Computed values

| crystal | space group | case | theory | remark | result | experimental value |
|---|---|---|---|---|---|---|
| Au2In2Sb | P-3m1 | -1.5% uniaxial strain along [11-20] | r²SCAN | without LO-TO splitting | highest phonon wavenumber at q = 0 (without LO–TO splitting) 138 cm^-1 | - |
| ordered CdSnS1.5Se0.5 | Cm | on the lattice of Sn2Pb2S3Se | SevenNet-l3i5 (machine-learned potential) | without LO-TO splitting | highest phonon wavenumber at q = 0 (without LO–TO splitting) 260 cm^-1 | - |
| CsSn2F5 | I4/mmm | - | PET-MAD-S 1.6 (machine-learned potential) | - | mean atomic volume 18.6 Å³/atom | - |
| LiRh2Sn | Fm-3m | - | PET-OMat-S (machine-learned potential) | without LO-TO splitting | highest phonon wavenumber at q = 0 (without LO–TO splitting) 381 cm^-1 | - |
| ordered GaInTe2.5Se0.5 | Cm | - | r2SCAN+D3(BJ) | - | crystallographic density D_x 5.818 g/cm^3; average distance from each atom to its closest neighbor 2.614 Å; unit-cell parameter a 21.68 Å; b 4.188 Å; length of lattice vector c 6.828 Å; conventional-cell β 90.91 deg | - |
| K2SSe3SnTh | Pm | - | r²SCAN | - | m_h* (harmonic average over directions) 0.592 m_e; maximum zone-centre phonon frequency ω_max of the modelled cell 232.6 cm^-1; energy of mixing ΔE_mix (reference states: K2ThSnSe4 and K2ThSnS4, both in space group P2/m) -3.633 meV/atom | - |
| Al3GaN5Y | Imm2 | +1% biaxial strain in the (100) plane | r²SCAN | - | lowest zone-centre optic mode frequency (negative when imaginary) 86.94 cm^-1; average ε_∞ 5.193; polarization-averaged long-wavelength refractive index 2.279 | - |
| InLa2Sn | P4/mmm | - | PET-MAD-S 1.6 (machine-learned potential) | - | C11 61.53 GPa; C12 69.84 GPa; C13 32.26 GPa; C33 55.85 GPa; C44 19.85 GPa | - |
| PbBiO2Br | I4mm | - | r²SCAN | - | unit-cell parameter a 3.976 Å; length of lattice vector c 13.13 Å; crystallographic density D_x 8.452 g/cm^3; average distance from each atom to its closest neighbor 2.529 Å | - |
| PtS6SnTi | P3m1 | +5.4% shear strain between [1-100] and [11-20] | r2SCAN+D3(BJ) | - | lowest zone-centre optic mode frequency (negative when imaginary) 22.37 cm^-1 | - |
| BrI3ORbTa | P1 | - | PBEsol | doubtful | average electron effective mass 1.05 m_e | - |
| ordered In0.25Al0.75Sb0.25As0.75 | P3m1 | - | HSE06 | - | calculated minimum vertical band gap 1.186 eV | - |
| Na2PtSe2 | Cmc2_1 | -1.2% uniaxial strain along [010] | PET-MAD-S 1.6 (machine-learned potential) | - | mean atomic volume 22.5 Å³/atom | - |
| Ge2HfO8Sn | P2/m | - | PBEsol | - | transverse sound velocity v_t of the polycrystalline aggregate 3.893 km/s; elastic Debye temperature θ_D 583.1 K | - |
| AsAuCs2 | Cmcm | at 2 GPa | HISS+SOC | - | calculated band-gap energy 1.37 eV | - |
| AgBa2FO2 | R-3m | - | r2SCAN+rVV10 | - | average electron effective mass 1.02 m_e | - |
| Ba4As5P7 | P1 | - | r²SCAN | - | formation energy -0.79 eV per atom | - |
| CaMgO2 | R3m | at 4 GPa | r²SCAN | - | mean atomic volume 14.2 Å³/atom | - |
| 2H-tantalum disulfide | - | +3% uniaxial strain along [1-100] | HSE06+D3(BJ) | without LO-TO splitting | highest phonon wavenumber at q = 0 (without LO–TO splitting) 421 cm^-1 | unstrained TaS2 (2H, P63/mmc): highest zone-centre phonon 404 cm⁻¹ (single crystal, 300 K, Raman spectroscopy) |
| Ga2Hf2VZn2Zr | C222 | - | r²SCAN | - | crystallographic density D_x 9.434 g/cm^3; average distance from each atom to its closest neighbor 2.809 Å; unit-cell parameter a 5.826 Å; b 7.856 Å; length of lattice vector c 5.918 Å; average distance from Zr to its 12 nearest neighbors 2.919 Å | - |
| AgK2Sb | Cmcm | -2.25% uniaxial strain along [100] | r²SCAN | - | mean atomic volume 33.7 Å³/atom | unstrained AgK2Sb (C2221): volume 33.97 Å³/atom (diffraction) |
| LuScCS | R3m | - | PBEsol | - | basal-plane ρλ 77.13 10⁻¹⁶ Ω m²; product of resistivity and electron mean free path along the c direction 99.74 10⁻¹⁶ Ω m²; polycrystalline Poisson's ratio ν (Hill average) 0.201; longitudinal sound speed in the polycrystalline material 5.978 km/s; transverse sound velocity v_t of the polycrystalline aggregate 3.659 km/s; elastic Debye temperature θ_D 479.8 K | - |
| Co2NbSi2 | I4/mmm | - | PBEsol | - | calculated band-gap energy 0.00 eV | - |
| CoGeMn2 | F-43m | -2% biaxial strain in the (001) plane | PBEsol | - | lowest zone-centre optic mode frequency (negative when imaginary) 212.6 cm^-1 | - |
| Au2SnSb | R-3m | +1.5% biaxial strain in the (11-20) plane, other dimensions held | r²SCAN | - | electronic DOS in a window of about ±0.2 eV centered on the Fermi energy 0.465 states/eV per atom; ⟨v_F⟩ 10.08 10⁵ m/s; energy relative to the unstrained structure 5.640 meV/atom; average in-plane normal stress (+ tensile, − compressive) 2.483 GPa | - |
| CdMg2S6Zn3 | P3m1 | - | MACE-MPA-0 (machine-learned potential) | - | mean atomic volume 17.7 Å³/atom | - |
| InV2Zn5 | C222 | - | PET-OMat-S (machine-learned potential) | - | bulk modulus B 73 GPa | - |
| Pb3HgSe2Te2 | P3m1 | - | HSE06 | - | formation energy -0.34 eV per atom | - |
| B2NP | I-42d | - | PBEsol | - | m_h* (harmonic average over directions) 0.776 m_e; arithmetic mean of the Voigt and Reuss shear moduli 225.2 GPa; Young's modulus E in the Hill approximation 516.3 GPa; C11 494.3 GPa; C12 117.1 GPa | - |
| AlLaZn | P4/nmm | - | r²SCAN | - | electronic DOS in a window of about ±0.2 eV centered on the Fermi energy 0.696 states/eV per atom; polarization-averaged intraband plasma energy 3.142 eV; basal-plane Drude plasma energy ħω_p 3.549 eV; c-axis Drude plasma frequency 2.104 eV; orientationally averaged ρλ figure of merit 25.45 10⁻¹⁶ Ω m²; basal-plane ρλ 21.50 10⁻¹⁶ Ω m² | - |
| ordered Zr0.5Ti0.5C | P-3m1 | on the lattice of ZrTiN2 | r2SCAN+D3(BJ) | - | electronic DOS in a window of about ±0.2 eV centered on the Fermi energy 0.144 states/eV per atom | - |
| BaFI | P-6m2 | - | PBEsol | without LO-TO splitting | highest phonon wavenumber at q = 0 (without LO–TO splitting) 244 cm^-1 | - |